Within LDA, ZrCo6Ge3Si3 (P-6m2) is found to have a calculated energy gap of 0.00 eV. Within LDA, B20 GeRu (remark: doubtful: the gap is so narrow that the bands may be crossed or inverted) is found to have a calculated energy gap of 0.13 eV. In experiments on it, the band gap is 0.15 eV (B20 cubic, ceramic, electrical resistivity). Within r2SCAN+rVV10, ordered Sc₀.₅In₀.₂₅Ga₀.₂₅N (#65) is found to have a calculated energy gap of 0.98 eV. BaCaO₄V (#107) was studied in r2SCAN+rVV10, where its calculated energy gap equals 0.00 eV. Au₂NNa (#123) was studied in PBEsol, where its calculated energy gap equals 0.00 eV. 3R-S₂W was studied in HSE06@PBE, where its calculated energy gap equals 1.35 eV. Experimentally, S2W (R3m) has an optical gap of 2.07 eV (3R). InAlAsP (R3m) was studied in PBE0, where its calculated energy gap equals 2.20 eV. Within PBE, H₂Na₂OS (#6) is found to have a calculated energy gap of 2.88 eV. Within PBEsol, AuCuSn2 (C2/m) (-3% uniaxial strain along [001]) is found to have a calculated energy gap of 0.00 eV. ordered PbHf₀.₅Zr₀.₅O₃ (#123) was studied in HSE06@PBE, where its calculated energy gap equals 3.51 eV. Li₂Te (#225) (external pressure of 4 GPa) was studied in HSE06, where its calculated energy gap equals 2.99 eV. Si (external pressure of 10 GPa) was studied in SCC-DFTB (tight binding), where its calculated energy gap equals 2.27 eV. Measurements on Si (Fd-3m) at ambient pressure find a band gap of 1.11 eV (300 K). Within PBE0, ordered Si₀.₅Ge₀.₅ (#187) is found to have a calculated energy gap of 1.60 eV. Measurements on Si0.5Ge0.5 (alloy, amorphous) find an optical gap of 1.45 eV (film, hydrogenated a-Si,Ge:H, about 50 at.% Ge, glow discharge, Tauc plot). Ga2Al2PAs3 (R3m) was studied in PBE+D3(BJ), where its calculated energy gap equals 0.98 eV. Within LDA, SiSI2 (C2/m) is found to have a calculated energy gap of 0.00 eV. Pb2ZrTiO6 (P4mm) (+2.4% biaxial strain in the (001) plane, other dimensions held) was studied in HSE06, where its calculated energy gap equals 3.03 eV. Within GW (G0W0 from PBE), ordered W₀.₅Mo₀.₅SSe (#187) (under uniaxial strain of +1% in the [11̄00] direction) is found to have a calculated energy gap of 1.00 eV. Experimentally, W0.5Mo0.5SSe (alloy, P63/mmc) has an optical gap of 1.74 eV (nanostructure, UV-Vis absorbance). cubic O₃PbZr (#221) was studied in WC, where its calculated energy gap equals 2.35 eV. EuN₂Y (#187) (external pressure of 5 GPa) was studied in PW91+U, where its calculated energy gap equals 0.50 eV. Within HSE06, ordered Na₀.₅Li₀.₅S (#194) (+2.25% isotropic strain within the (0001) plane) is found to have a calculated energy gap of 2.17 eV. GeMgN₂ (#14) (-1% isotropic strain within the (010) plane) was studied in PBEsol, where its calculated energy gap equals 2.42 eV. When GeMgN2 (Pna21) is measured, the band gap is 4.28 eV (film, optical transmittance). Au2S (Cmcm) was studied in HSE06+D4, where its calculated energy gap equals 1.53 eV. Within PBEsol, Al₃EuGa (#119) (-2% isotropic strain within the (001) plane) is found to have a calculated energy gap of 0.00 eV. ordered W₀.₅Mo₀.₅Si₂ (#141) was studied in PBEsol, where its calculated energy gap equals 0.00 eV.